Simulation summary

| crystal | symmetry | case | method | remark | result | observed |
|---|---|---|---|---|---|---|
| SrSi4O9 | P-6c2 | - | PBEsol | - | bulk modulus B0 138 GPa | - |
| In2P2S2Te5Se | P1 | -0.5% uniaxial strain along [010] | PBEsol | - | E_strained − E_unstrained 0.039 meV per atom; axial stress under uniaxial loading (tensile positive) -0.091 GPa | - |
| Co2AlGe | P4/mmm | - | optB88-vdW | - | electronic DOS in a window of about ±0.2 eV centered on the Fermi energy 0.399 states/eV per atom; average Fermi velocity 4.533 10⁵ m/s; spin polarization near the Fermi level 22.42 %; highest spin magnetic moment among all atomic sites 0.630 μB | - |
| Zr2Se (zirconium selenide) | P63/mmc | - | PBEsol | - | mean atomic volume 21.1 Å^3/atom | Zr2Se (Pnnm): volume = 19.98 Å³/atom (diffraction) |
| BeCu2SiS4 | I-42m | +3% biaxial strain in the (100) plane, other dimensions held | PET-MAD-S 1.6 (machine-learned potential) | - | E_strained − E_unstrained 17.28 meV per atom; average in-plane stress (tensile positive) 5.219 GPa | - |
| Sn3Ge4C | P3m1 | +2% uniaxial strain along [0001] | HSE03 | - | calculated bandgap energy 0.00 eV | - |
| intermetallic MgAgZn4Al6 | C2/m | - | LDA | doubtful: it includes the strain energy of another functional's geometry | mixing energy relative to MgZn2Al3 and AgZn2Al3 in the Cmmm structure 1.043 meV per atom | - |
| Nb6C3N | R3 | - | MACE-MPA-0 (machine-learned potential) | - | minimum optical phonon frequency ω_min at the Γ point (imaginary modes negative) 136.1 cm-1 | - |